Computed values

DD-RSH-CAM gives rhombohedral ordered Sc₀.₂₅In₀.₂₅Al₀.₅N in R3̄m, No. 166 (pressurized to 5 GPa) a calculated smallest direct gap of 4.081 eV.
DFT (PBEsol) gives orthorhombic ordered Rb₀.₅Li₀.₅Br in Immm, No. 71 (pressurized to 1.5 GPa) a calculated smallest direct gap of 4.218 eV.
DFT (LDA) gives orthorhombic NaHO in Cmc2₁, No. 36 a calculated smallest direct gap of 3.475 eV.
B3PW91 gives trigonal In₅GaAs₆ in P3m1, No. 156 a calculated smallest direct gap of 0.618 eV.
DD-RSH-CAM gives trigonal CdZn₅S₄Se₂ in P3m1, No. 156 a calculated smallest direct gap of 3.105 eV.
GLLB-SC gives monoclinic Sr₃NF₃ in P2₁/m, No. 11 a calculated smallest direct gap of 4.618 eV.
DD-RSH-CAM predicts that orthorhombic Ca₂HgF₆ in Immm, No. 71 (-1.2% isotropic strain within the (001) plane) has a calculated smallest direct gap of 8.585 eV.
TASK predicts that tetragonal Ga₂AlN₃ in I4̄m2, No. 119 has a calculated smallest direct gap of 3.605 eV. In the lab, Ga2AlN3 (alloy, P63mc) shows a band gap of 4.09 eV (film, photoluminescence peak).
DFT (PBEsol) predicts that Cd3Zn2S4Se in R3m (-1.5% uniaxial strain along [11-20], other dimensions held) has a calculated smallest direct gap of 0.661 eV.
optB88-vdW+U gives triclinic Zn₃V₂O₈ in P1̄, No. 2 a calculated smallest direct gap of 3.198 eV. Experiment gives Zn3V2O8 (Cmce) a band gap of 2.96 eV (powder, UV-vis absorption edge with integrating sphere).
PBEsol+D3(BJ) predicts that CsRbCu2BrCl3 in Cm has a calculated smallest direct gap of 2.095 eV.
hybrid DFT (HSE06) gives tetragonal HfGeO₄ in I4₁/amd, No. 141 a calculated smallest direct gap of 6.256 eV.
DFT (PBEsol) predicts that tetragonal Li₂CdSiSe₄ in I4̄, No. 82 (-2.4% strain along the [100] axis, no transverse cell relaxation) has a calculated smallest direct gap of 2.466 eV.
MN15 gives InGaSSe in Cm (-2.25% biaxial strain in the (001) plane) a calculated smallest direct gap of 3.866 eV.
B1WC predicts that cubic TiRuAl₂ in F4̄3m, No. 216 (pressurized to 8 GPa) has a calculated smallest direct gap of 1.268 eV.
evGW@r²SCAN gives orthorhombic ordered Zn₀.₂Cd₀.₈S₀.₂Se₀.₈ in Imm2, No. 44 a calculated smallest direct gap of 1.727 eV.
MN15 predicts that tetragonal MgAl₂GeN₄ in I4̄2m, No. 121 (+1.5% isotropic strain within the (100) plane) has a calculated smallest direct gap of 6.092 eV.
DFT (r2SCAN) gives orthorhombic Pb₂SnS₃ in Imm2, No. 44 a calculated smallest direct gap of 0.357 eV.
GW (G0W0 from r²SCAN) predicts that monoclinic LaAuSe₂ in C2/m, No. 12 has a calculated smallest direct gap of 2.091 eV.
DD-PBE0 gives monoclinic S in C2/m, No. 12 a calculated smallest direct gap of 2.078 eV.
hybrid DFT (HSE06) gives cubic Ba₂ZnSeO₆ in Fm3̄m, No. 225 (+2.4% isotropic strain within the (001) plane) a calculated smallest direct gap of 1.477 eV, an energy relative to the unstrained cell of 3.714 meV/atom and a mean in-plane stress, positive in tension of 1.998 GPa.
PBEsol+D3(BJ) predicts that monoclinic LuSbCl₆ in C2, No. 5 has a calculated smallest direct gap of 3.336 eV.
SOGGA predicts that orthorhombic SrS₃ in Aea2, No. 41 (constrained to the BaS₃ lattice) has a calculated smallest direct gap of 0.991 eV.
hybrid DFT (HSE06) predicts that orthorhombic SrP in Immm, No. 71 has a calculated smallest direct gap of 1.102 eV.
hybrid DFT (HSE06) gives MgHg2Zn3S6 in P3m1 (at 1.5 GPa) a calculated smallest direct gap of 1.897 eV.
hybrid DFT (HSE06) predicts that rhombohedral PbBi₂TiO₆ in R3, No. 146 has a calculated smallest direct gap of 3.677 eV.
DFT (PBEsol) predicts that rhombohedral Sr₂SbCl in R3̄m, No. 166 (constrained to the Sr₂AsCl lattice) has a calculated smallest direct gap of 0.737 eV.
HSE12 gives KMgSb in P4/nmm a calculated smallest direct gap of 2.087 eV.
hybrid DFT (HSE06) gives monoclinic Rb₂NaTlI₄ in P2/m, No. 10 a calculated smallest direct gap of 4.247 eV.
DD-PBE0 gives CdSiP2 in I-42d (+1% uniaxial strain along [100]) a calculated smallest direct gap of 1.866 eV. When unstrained CdSiP2 (chalcopyrite, I-42d) is measured, the smallest direct gap is 2.71 eV (90 K, thermoreflectance).
hybrid DFT (HSE06) gives orthorhombic CsTlSiCl₅Br in Imm2, No. 44 (constrained to the CsTlGeCl₅Br lattice) a calculated smallest direct gap of 4.251 eV.
evGW0@r²SCAN predicts that trigonal AlB₂N₃ in P3m1, No. 156 has a calculated smallest direct gap of 6.245 eV.